DFT results

ZnGaGeN₃ in C222₁, No. 20 by HISS => calculated E_g (HISS) 3.79 eV, calculated HISS minimum direct gap minus fundamental gap 0.00 eV; vs measured: ZnGaGeN3 (alloy, P63mc): band gap 3.03 eV (diffuse reflectance)
Si2B7P7 in R3m by HISS => calculated E_g (HISS) 1.39 eV, calculated HISS minimum direct gap minus fundamental gap 0.00 eV
calcite-type GaBO₃ in R3̄c, No. 167 by HISS => calculated E_g (HISS) 7.46 eV, calculated HISS minimum direct gap minus fundamental gap 0.00 eV
GaN in P42/mnm by HISS => calculated E_g (HISS) 4.00 eV, calculated HISS minimum direct gap minus fundamental gap 0.00 eV; vs measured: GaN (P63mc): band gap 3.4 eV (bulk)
Al₇Si₂P₇ in R3m, No. 160 by HISS => calculated E_g (HISS) 1.56 eV, calculated HISS minimum direct gap minus fundamental gap 0.00 eV
cubic BAs in F-43m by HISS => calculated E_g (HISS) 2.16 eV, calculated HISS minimum direct gap minus fundamental gap 2.38 eV; vs measured: band gap 1.82 eV (cubic (zinc blende), single crystal, 300 K, UV-visible absorption)
Cd₈SbAsP₂I₄ in P1, No. 1 by HISS => calculated E_g (HISS) 2.02 eV, calculated HISS minimum direct gap minus fundamental gap 0.00 eV
CuScS₂ in P3m1, No. 156 by HISS => calculated E_g (HISS) 2.35 eV, calculated HISS minimum direct gap minus fundamental gap 0.85 eV; vs measured: band gap 1.8 eV (optical absorption)
Li₄LuSc₃C₂O₄ in R3̄m, No. 166 by HISS => calculated E_g (HISS) 1.66 eV, calculated HISS minimum direct gap minus fundamental gap 0.00 eV